DFT results

We ran hybrid DFT (HSE06) on CoTi<sub>6</sub>Se<sub>2</sub> (space group P-62m, #189) and found that its density of states within about 0.2 eV of the Fermi level is 0.449 states/eV per atom. When ordered Mg<sub>0.75</sub>Cd<sub>0.25</sub>S (space group P-43m, #215) is calculated with DFT (r2SCAN), the density is 2.791 g/cm³, the mean distance to the nearest neighbour is 2.464 Å, the lattice constant a is 5.714 Å and the mean distance from S to its 4 nearest neighbours is 2.475 Å. We ran DFT (LDA) on half-Heusler PtHfGe (+2.4% uniaxial deformation along [001]) and found that its lowest optical phonon at the zone centre (negative if imaginary) is 167.0 cm⁻¹. We ran DFT (LDA) on Ag3AsO4 (space group P-43n) and found that its theoretical band gap is 0.00 eV. In the lab, it shows a band gap of 1.6 eV (powder). We ran DFT (r2SCAN) on SnGe<sub>5</sub> (space group Imm2, #44) and found that its volume is 24.7 Å³/atom. When Al<sub>6</sub>Si<sub>5</sub> (space group R-3c, #167) is calculated with DFT (r2SCAN), the electron effective mass is 0.25 m_e. When Ta2VCo2Ru (space group C2/m) is calculated with hybrid DFT (HSE06), the density of states within about 0.2 eV of the Fermi level is 0.673 states/eV per atom, the shear modulus (Hill average) is 109.3 GPa, the Young's modulus (Hill average) is 288.3 GPa, the Poisson's ratio (Hill average) is 0.319, the longitudinal speed of sound in a polycrystal is 5.643 km/s and the transverse speed of sound in a polycrystal is 2.911 km/s. We ran DFT (PBEsol) on MgAgCu2 (space group P4/mmm) and found that its resistivity times mean free path, ρλ (mean over directions) is 7.721 10⁻¹⁶ Ω m², its resistivity times mean free path, ρλ (in the basal plane) is 7.617 10⁻¹⁶ Ω m², its resistivity times mean free path, ρλ (along c) is 7.939 10⁻¹⁶ Ω m², its Poisson's ratio (Hill average) is 0.331, its longitudinal speed of sound in a polycrystal is 4.617 km/s and its transverse speed of sound in a polycrystal is 2.320 km/s. We ran DFT (LDA) on Hf2ZrTiO8 (space group Cmm2) (-1.2% biaxial strain in the (001) plane) and found that its theoretical smallest direct gap is 2.543 eV. We ran DFT (PBEsol) on Sr2Co3Ge (space group R-3m) and found that its volume is 16.9 Å³/atom. When ordered Ba<sub>0.5</sub>Sr<sub>0.5</sub>ZnGe (space group P-3m1, #164) is calculated with MACE-MPA-0 (machine-learned potential) (remark: without LO-TO splitting), the highest zone-center phonon is 164 cm-1. We ran DD-r2SCANH on ordered Ga<sub>0.2</sub>Al<sub>0.8</sub>N (space group I4/m, #87) and found that its theoretical smallest direct gap is 5.908 eV. We ran optB88-vdW on TiSn<sub>4</sub>S<sub>4</sub>Se<sub>6</sub> (space group P3m1, #156) and found that its volume is 24.7 Å³/atom. When ordered PtGa<sub>0.25</sub>Al<sub>0.75</sub> (space group P4/mmm, #123) is calculated with SCAN, the density of states within about 0.2 eV of the Fermi level is 0.311 states/eV per atom. We ran DFT (r2SCAN) on InZn<sub>2</sub>AgS<sub>4</sub> (space group I-42m, #121) and found that its theoretical smallest direct gap is 1.520 eV. When RhMoZrHf (space group P4mm, #99) is calculated with DFT (r2SCAN), the volume is 17.8 Å³/atom. When RhLaAsO (space group P4/nmm, #129) is calculated with MACE-MPA-0 (machine-learned potential) (remark: without LO-TO splitting), the highest zone-center phonon is 403 cm-1. We ran DFT (PBEsol) on TlNa<sub>2</sub>KBrCl<sub>3</sub> (space group Pm, #6) (biaxially strained by +1.5% in the (001) plane) and found that its theoretical band gap is 3.51 eV. We ran DFT (r2SCAN) on CuK<sub>4</sub>RbO<sub>2</sub>Se (space group P4/mmm, #123) and found that its lattice constant a is 5.266 Å, its lattice constant c is 9.061 Å, its density is 2.751 g/cm³ and its mean distance to the nearest neighbour is 2.475 Å. When BiAgF<sub>4</sub> (space group P4/mmm, #123) is calculated with DFT (PBEsol), the lowest optical phonon at the zone centre (negative if imaginary) is 68.19 cm⁻¹, the mean electronic relative permittivity is 3.444, the mean linear thermal expansion coefficient at 300 K is 23.54 10⁻⁶/K, the thermal expansion coefficient across the c axis at 300 K is 20.70 10⁻⁶/K, the thermal expansion coefficient along the c axis at 300 K is 29.23 10⁻⁶/K and the mean Grüneisen parameter at 300 K is 2.183. We ran PET-OMAD-S (machine-learned potential) on SiC (space group P3m1) (+3% biaxial strain in the (11-20) plane) and found that its volume is 10.9 Å³/atom. In the lab, unstrained SiC (24-layer polytype, R3m) shows a volume of 10.37 Å³/atom (diffraction). When Hf<sub>3</sub>N (space group R-3c, #167) is calculated with r2SCAN+SOC, the volume is 17.3 Å³/atom. When BiLiRb<sub>2</sub> (space group Cmcm, #63) (biaxially strained by -1% in the (001) plane) is calculated with PET-OMat-S (machine-learned potential), the volume is 42.2 Å³/atom. We ran SOGGA on Pb2SeTe (space group P4/nmm) (+2.4% biaxial strain in the (001) plane) and found that its lowest optical phonon at the zone centre (negative if imaginary) is -44.75 cm⁻¹.